First-principles data

When ε-indium monoselenide is calculated with MACE-MPA-0+D3(BJ) (machine-learned potential), the V/N is 30 A^3/atom.
We ran MACE-MPA-0 (machine-learned potential) on C₃Ge [P4̄m2] and found that its V/N is 9 A^3/atom.
When Fe2SSe [P4mm] is calculated with rev-vdW-DF2, the V/N is 17 A^3/atom.
When hcp Mn [P63/mmc] is calculated with PET-OMAD-S (machine-learned potential), the V/N is 10 A^3/atom. As measured, Mn (I-43m) has a volume of 12.20 Å³/atom (diffraction).
When Ca₂Pb₃SbSn₂ [P4̄m2] is calculated with PET-OMat-S (machine-learned potential), the V/N is 29 A^3/atom.
We ran PBE on Fe₄Ni [I4/m] and found that its V/N is 12 A^3/atom.
We ran LDA on Ga2PN [P-4m2] and found that its V/N is 15 A^3/atom.
When strontium digermanide (SrGe₂) [P3̄m1] is calculated with r2SCAN, the V/N is 25 A^3/atom. When SrGe2 (P-3m1) is measured, the volume is 25.11 Å³/atom (diffraction).
We ran PET-OMAD-S (machine-learned potential) on Hf2ZrC3 [P-3m1] and found that its V/N is 12 A^3/atom.
When Te2S [C2] is calculated with PBE+D3(BJ), the V/N is 28 A^3/atom.
We ran r2SCAN on CsCdIBr2 [P4/mmm] and found that its V/N is 37 A^3/atom.
When indium monosulfide (InS) [I4/mcm] is calculated with optB86b-vdW, the V/N is 25 A^3/atom. When InS (Pnnm) is measured, the volume is 23.29 Å³/atom (diffraction).